Calculated properties

At the r2SCAN meta-GGA level, Pb8Se7Te (C2/m) shows a lattice parameter along the a axis of 15.24 angstrom, a b-axis lattice constant of 8.798 angstrom, a lattice parameter c of 7.626 angstrom, a crystallographic density Dx of 8.052 g/cm3, a mean NN distance of 3.093 angstrom and an interaxial angle β in the conventional cell of 109.4 °.
According to GGA-PBE, PtNi3Si4 (Pmc21) (-1% uniaxial strain along [100]) has a calculated band-gap energy of 0.00 eV.
According to MS2, ThRu2Pb2 (I4/mmm) has an atomic volume of 22.2 Å^3/atom.
At the DFT-LDA level, GaAlAsBi (R3m) (+0.5% biaxial strain in the (11-20) plane) shows a density of electronic states g(E) within roughly 0.2 eV on either side of the Fermi level of 0.066 states/eV per atom, a strain energy of 0.512 meV per atom and a mean in-plane normal stress in the tension-positive convention of 0.565 GPa.
According to LDA+U, wolframite-type InVO4 (P2/c) (remark: doubtful: it includes the strain energy of another functional's geometry) has an E − E(C2/m) of -32.85 meV per atom.
At the DFT-LDA level, tetragonal ordered Sn0.1Si0.4Ge0.5 (I-4) shows a mh* (harmonic average over directions) of 0.142 m₀, a G_VRH of 56.78 GPa, a Hill-averaged Young's modulus of 137.4 GPa, a second-order elastic constant C11 of 145.0 GPa and a second-order elastic constant C12 of 41.00 GPa.
At the GGA-PBEsol level, AlNbO4 (Pnc2) shows a calculated minimum direct energy gap of 3.344 eV.
According to DFT-LDA, tetragonal Co3Cu (P4/mmm) has a calculated band-gap energy of 0.00 eV.
According to PET-MAD-S 1.6 (machine-learned potential), rhombohedral AlB4N5 (R3m) has a G_VRH of 241.2 GPa, a Hill-averaged Young's modulus of 574.9 GPa, a second-order elastic constant C11 of 673.8 GPa, a second-order elastic constant C12 of 130.8 GPa, a second-order elastic constant C13 of 80.59 GPa and a second-order elastic constant C33 of 876.3 GPa.
According to PBE0, LiMnO2 (P2/c) (at 4 GPa) has a largest atomic spin magnetic moment of 3.686 μB. In the lab, LiMnO2 (Pmmn) shows an ordered moment of 3.69 μB (for Mn, at 11 K, by neutron diffraction, on a powder).
At the r2SCAN meta-GGA level, VTa2NbO8 (Pmmm) shows a density of electronic states g(E) within roughly 0.4 eV on either side of the Fermi level of 0.390 states/eV per atom, an electron spin polarization in an energy window around EF of 41.41 % and a largest atomic spin magnetic moment of 1.980 μB.
At the rigid-ion Morse (force field) level, BaSc2SnO6 (P4/mmm) (remark: without LO-TO splitting) shows a highest-frequency Γ mode without LO–TO splitting of 934 cm-1.
At the PET-OMat-S+D3(BJ) (machine-learned potential) level, trigonal YGaAl2N4 (P3m1) (-3% uniaxial strain parallel to [0001]) shows an atomic volume of 12.3 Å^3/atom.
At the DFT-LDA level, tetragonal ordered Sc0.5In0.5N (P4/mmm) (-1% uniaxial strain parallel to [001]) shows an average Poisson strain of 0.281 %.
According to r2SCAN meta-GGA, monoclinic TiPtS4 (P2/m) has a mh* (harmonic average over directions) of 0.474 m₀.
According to mBJ, hexagonal ordered YGa0.5Al0.5O3 (P-6m2) (in the Sc2GaAlO6 lattice) has a calculated minimum direct energy gap of 6.014 eV.
According to MACE-MPA-0 (machine-learned potential), Tl2Ga2Se3Te (P3m1) (remark: doubtful: it includes the strain energy of another functional's geometry) has a ΔHf of -0.29 eV/atom.
According to SevenNet-0 (machine-learned potential), orthorhombic Sr2BiTaO6 (Amm2) (+2% biaxial strain parallel to (010)) has a strain energy of 3.076 meV per atom and a mean in-plane normal stress in the tension-positive convention of 1.357 GPa.
According to r2SCAN meta-GGA, beta-tin silicon (I4_1/amd) (+2.4% uniaxial strain parallel to [110]) has a density of electronic states g(E) within roughly 0.2 eV on either side of the Fermi level of 0.339 states/eV per atom, an average vF of 13.21 10⁵ m/s and a uniaxial normal stress (compression negative) of 4.156 GPa.
According to r2SCAN+rVV10, 2H-PbI2 (P-3m1) (+3% biaxial strain in the (0001) plane) has an atomic volume of 43.9 Å^3/atom. Experimentally, unstrained PbI2 (P-3m1) has a volume of 41.79 Å³/atom (diffraction).
According to PET-OMat-S+D3(BJ) (machine-learned potential), Sc3In2N5 (R-3m) (-3.6% uniaxial strain along [0001]) has an atomic volume of 11.6 Å^3/atom.
At the GGA-PBEsol level, CaHfPd10 (P6/mmm) shows an atomic volume of 16.9 Å^3/atom.
According to r2SCAN+D3(BJ), Ga2TeSe (P-6m2) (+2% uniaxial strain along [11-20]) has a calculated minimum direct energy gap of 0.388 eV. Measurements on GaTe0.5Se0.5 (alloy, monoclinic, C2/m) find a band gap of 1.8 eV (nanostructure, photoluminescence).
At the GGA-PBE level, BaSrCaMgSi2O8 (P3m1) (+1.5% uniaxial strain along [0001]) shows an atomic volume of 13.3 Å^3/atom.